Formula & Space group & System & Functional & Remark & V/N [Å3/atom] & measured \\
\hline
InSeBr & P6$_{3}$mc, hexagonal & - & rev-vdW-DF2 & - & 28.6 & - \\
C49 ZrSi$_{2}$ & - & at p = 5 GPa & PBEsol & - & 15.8 & ZrSi2 (Cmcm) at ambient pressure: volume = 16.79 Å³/atom (diffraction) \\
BiAgCs$_{2}$Cl$_{6}$ double perovskite & - & -2.25% isotropic strain within the (001) plane & PBEsol & - & 29.6 & unstrained BiAgCs2Cl6 (Fm-3m): volume = 31.43 Å³/atom (293 K, diffraction) \\
CoTl2 & Fddd & - & MACE-MPA-0 (machine-learned potential) & - & 20.7 & - \\
CV$_{2}$ & Pbcn, orthorhombic & at p = 5 GPa & GFN1-xTB (tight binding) & - & 10.7 & CV2 (Pbcn) at ambient pressure: volume = 10.99 Å³/atom (diffraction) \\
Si5C3 & P-4m2 & - & GFN1-xTB (tight binding) & - & 14.3 & - \\
CuNiRu & Imm2, orthorhombic & - & r2SCAN & - & 12.0 & - \\
CdBaNaSb & P4$_{2}$/mmc, tetragonal & - & PBEsol & - & 30.9 & - \\
Co$_{4}$Y$_{2}$Si$_{3}$P & P4mm, tetragonal & uniaxial [110] strain of +1% & PBEsol & - & 14.0 & - \\
AuNi2InSn4 & P-3m1 & -1% biaxial strain in the (11-20) plane & HSE12 & - & 20.2 & - \\
Sr$_{4}$PBiSe & I4mm, tetragonal & - & PBEsol & - & 36.2 & - \\
ordered Mg$_{0.5}$Hg$_{0.5}$S$_{0.75}$Te$_{0.25}$ & R3m, rhombohedral & - & PET-OMat-S (machine-learned potential) & - & 27.6 & - \\
LuRu2GeC & Cmcm & - & PBEsol & - & 14.9 & - \\
Cd$_{5}$BeS$_{6}$ & P3m1, trigonal & - & HSE06 & - & 23.7 & - \\
Ni$_{5}$Pd$_{4}$PtFe$_{2}$ & Pm, monoclinic & +2.25% isotropic strain within the (001) plane & MACE-MPA-0 (machine-learned potential) & - & 13.5 & - \\
CaTiSiGeO7 & P1 & - & PBEsol & - & 12.0 & - \\
Cd$_{4}$PbTe$_{5}$ & R3m, rhombohedral & - & PET-OMat-S (machine-learned potential) & - & 38.6 & - \\
Pt$_{2}$Mo & Immm, orthorhombic & - & TM & - & 15.0 & volume = 14.77 Å³/atom (diffraction) \\
tetragonal HfO$_{2}$ & - & - & PBEsol & - & 10.8 & HfO2 (P21/c): volume = 11.53 Å³/atom (diffraction) \\
AlIn$_{2}$TiO$_{6}$ & R3, rhombohedral & -1% isotropic strain within the (0001) plane & MACE-MPA-0 (machine-learned potential) & - & 11.1 & - \\
BeCu2SiS4 & Ama2 & - & LDA & - & 15.9 & - \\
Ti$_{2}$HfTe$_{6}$ & P-31c, trigonal & - & rev-vdW-DF2 & - & 27.6 & - \\
Al$_{4}$In$_{2}$N$_{3}$P$_{3}$ & Cm, monoclinic & - & MACE-MPA-0 (machine-learned potential) & - & 16.6 & - \\
WMn4Al & F-43m & - & r2SCAN & doubtful & 12.4 & - \\